DFT results

[DFT (PBEsol)] Ir₄TiHf (F4̄3m, cubic): enthalpy of formation = -0.52 eV per atom
[HSE06 hybrid DFT] CuVCl₂F (C2/m, monoclinic), under 6 GPa pressure: theoretical energy band gap = 3.08 eV
[DFT (PBE)] PbCu₂O₂ (C2/c, monoclinic), -1.5% biaxial strain parallel to (001): theoretical minimum direct band gap = 0.841 eV; vs measured: unstrained PbCu2O2 (C2/c): band gap = 1.7 eV (powder, optical measurement)
[MACE-MPA-0 (machine-learned potential)] MoWN₂ (P6₃/mmc, hexagonal): C44 = 217.1 GPa
[DFT (PBE)] Mn₄Cr₂DyGe₆ (Cmm2, orthorhombic): cell volume per atom = 14.6 Å^3/atom
[DFT (PBEsol)] indium(III) antimonide (InSb) (Immm, orthorhombic): unit-cell edge length a = 3.169 angstrom, b-axis lattice constant = 5.565 angstrom, c-axis lattice parameter = 5.990 angstrom, D_calc = 7.437 g cm⁻³, ⟨dNN⟩ = 2.995 angstrom, smallest first-neighbour distance of antimony = 2.995 angstrom; vs measured: a = 3.18 Å (synchrotron X-ray diffraction, on the paper's own axes); InSb (cubic, F-43m): density = 5.78 g/cm³
[PET-OMat-S (machine-learned potential)] ReMoS₄ (P6̄m2, hexagonal) (remark: doubtful: it includes the strain energy of another functional's geometry): enthalpy of formation = -0.58 eV per atom
[rev-vdW-DF2] WSnSe₄ (P3m1, trigonal), under 4 GPa pressure: density of states within about 0.2 eV of the Fermi energy = 0.268 states/eV per atom
[PBE+D4] Al₃GaIn₂N₆ (Cm, monoclinic): electron effective mass m* = 0.19 m₀
[DFT-LDA] TiTa₃C₄ (Pmmm, orthorhombic), under uniaxial strain of +1.5% in the [010] direction (remark: doubtful: the k-mesh, or the interpolation on it, may be too coarse): density of states within about 0.2 eV of the Fermi energy = 0.321 states/eV per atom
[PET-OMat-S (machine-learned potential)] Zn₂STe (P3m1, trigonal), -2.25% biaxial strain parallel to (112̄0) (remark: without LO-TO splitting): ω_max(Γ) = 292 cm-1
[r2SCAN meta-GGA] Ag2HfWS6 (R3): theoretical energy band gap = 0.33 eV
[r2SCAN meta-GGA] potassium hexafluorotitanate(IV) (K₂TiF₆) (P3̄m1, trigonal), applied [112̄0]–[11̄00] shear of +4.5% (remark: doubtful): orientationally averaged effective hole mass (harmonic average) = 5.487 m₀
[DFT (PBE)] Al₃Ga₃P₄As₂ (Pmm2, orthorhombic): enthalpy of formation = -0.48 eV per atom
[HSE03] Ca₂SbTaO₆ (I4/m, tetragonal): theoretical minimum direct band gap = 2.440 eV
[DFT (PBEsol)] AlGaN₂ (P3m1, trigonal): total (electronic + ionic) dielectric constant = 9.4